With PBEsol, we obtain for ZnCd3S4 (Cmmm) a volume of 18.9 Å^3/atom.
Calculations on 2H delafossite CuGaO2 with PBE yield a volume of 11.4 Å^3/atom. In experiments on CuGaO2 (R-3m), the volume is 11.32 Å³/atom (diffraction).
With PET-MAD-S 1.6 (machine-learned potential), we obtain for GaAl2P3 (Imm2) a volume of 20.4 Å^3/atom.
With PET-OMAD-S (machine-learned potential), we obtain for In6TeO12 (R-3) a volume of 12.5 Å^3/atom.
With r2SCAN, we obtain for Ti2HfSr3O9 (P4/mmm) (+1.2% strain applied along the [001] axis) a volume of 12.7 Å^3/atom.
Calculations on Cd3ZnS3Se (P1) (P1 site ordering, fraction of unlike pairs = 46%) with Stillinger-Weber (force field) yield a volume of 24.2 Å^3/atom.
Calculations on Co2Ir (I4/mmm) with CHGNet 0.3.0 (machine-learned potential) yield a volume of 12.0 Å^3/atom.
With PBEsol, we obtain for Ba3ZrTi2O9 (P4/mmm) (-1% biaxial strain in the (001) plane) a volume of 13.1 Å^3/atom.
With r2SCAN, we obtain for zinc-blende GaAs (F-43m) a volume of 22.9 Å^3/atom. In experiments on it, the volume is 22.59 Å³/atom (diffraction).
With PBE, we obtain for NbZrHf2Si4 (Pmmm) (pressurized to 12 GPa) a volume of 15.9 Å^3/atom.
Calculations on ZnCuO2 (P4mm) with LDA (remark: doubtful: it relaxed to a cell whose proportions differ from the given one's by over 8%) yield a volume of 9.8 Å^3/atom.
With PET-OMAD-S (machine-learned potential), we obtain for W2InCuO8 (C2/c) ((100) biaxial strain, ε = +2.4%) a volume of 11.8 Å^3/atom. In the lab, unstrained W2InCuO8 (C2/c) shows a volume of 11.68 Å³/atom (diffraction).
With LAK, we obtain for Si2GeSn (P-4m2) (+2.4% biaxial strain in the (001) plane) a volume of 26.0 Å^3/atom.
With SevenNet-l3i5 (machine-learned potential), we obtain for In6ScLa (P4/mmm) a volume of 25.3 Å^3/atom.
Calculations on Bi2AlTlHf (P-4m2) with PBEsol yield a volume of 30.9 Å^3/atom.
With PET-OMAD-S (machine-learned potential), we obtain for WSnO5 (Pm) a volume of 13.6 Å^3/atom.
With PBEsol, we obtain for Sn3TiS8 (R-3m) a volume of 22.2 Å^3/atom.
Calculations on Fe6GeSi (P4/mmm) ((001) biaxial strain, ε = +1%) with SevenNet-0 (machine-learned potential) yield a volume of 11.8 Å^3/atom.
With PBEsol, we obtain for Si5C4Ge (P3m1) (pressurized to 4 GPa) a volume of 11.9 Å^3/atom.
With PBEsol, we obtain for ZnMgO2 (P3m1) ((11-20) biaxial strain, ε = +3%) a volume of 12.2 Å^3/atom.
With PBE, we obtain for rhombohedral TiBaO3 (R3m) ((10-10) biaxial strain, ε = +0.8%) a volume of 13.7 Å^3/atom. In the lab, unstrained TiBaO3 (R3m) shows a volume of 12.84 Å³/atom (diffraction).
With PBE, we obtain for Mg2GeSiN4 (Pc) (-0.75% strain applied along the [001] axis) a volume of 11.4 Å^3/atom.
With PET-OMat-S (machine-learned potential), we obtain for WTiCN (P3m1) a volume of 10.3 Å^3/atom.
Calculations on Nb3ZrHfCN4 (Imm2) ((001) biaxial strain, ε = -2%) with PET-OMAD-S (machine-learned potential) yield a volume of 10.9 Å^3/atom.
With GFN1-xTB (tight binding), we obtain for In4PAs3 (Pmm2) a volume of 27.7 Å^3/atom.
Calculations on Hg2Ti3Zr3 (R32) ((10-10) biaxial strain, ε = +1%) with PET-OMat-S (machine-learned potential) yield a volume of 20.1 Å^3/atom.
Calculations on Ti2ThO6 (C2/m) with r2SCAN yield a volume of 12.9 Å^3/atom. Measurements on it find a volume of 12.86 Å³/atom (diffraction).
Calculations on NiCoFe2 (P4/mmm) ((001) biaxial strain, ε = -1%) with MEAM (force field) yield a volume of 11.5 Å^3/atom.
Calculations on Ga2Sc3N5 (I4/mmm) ((001) biaxial strain, ε = +1.2%) with PET-OMat-S+D3(BJ) (machine-learned potential) yield a volume of 10.9 Å^3/atom.
With PBEsol, we obtain for TaZr2HfO8 (P-4m2) ((100) biaxial strain, ε = -3%) a volume of 10.4 Å^3/atom.
With GFN1-xTB (tight binding), we obtain for 2H-WSSe (P63mc) a volume of 17.8 Å^3/atom.
Calculations on SiSn (P6_3mc) (pressurized to 2 GPa) with PBEsol yield a volume of 26.1 Å^3/atom.